DFT results

Formula, Space group, expt., Theory, Remark, Volume per atom [Å^3/atom]
Bi2VSbO8, I-4, -, MACE-MPA-0+D3(BJ) (machine-learned potential), -, 13.4
MgBeZn₂Te₄, P3m1, -, r²SCAN, -, 28.3
Pt₄As₇N, R3, -, GGA-PBEsol, -, 16.9
ordered Mn₃Si₀.₅Ge₀.₅C, I-42m, -, MACE-MPA-0 (machine-learned potential), -, 10.8
Pr2Ni2O3N, Fmmm, -, SevenNet-l3i5 (machine-learned potential), doubtful: it relaxed to a cell whose proportions differ from the given one's by over 8%, 13.1
Sb₄P₃Se, Pm, -, GGA-PBEsol, -, 23.1
SrMgAg₂In₂, P-3m1, -, r²SCAN, -, 24.9
RhSn₂, I4/mcm, volume = 19.25 Å³/atom (diffraction), GGA-PBEsol, -, 19.4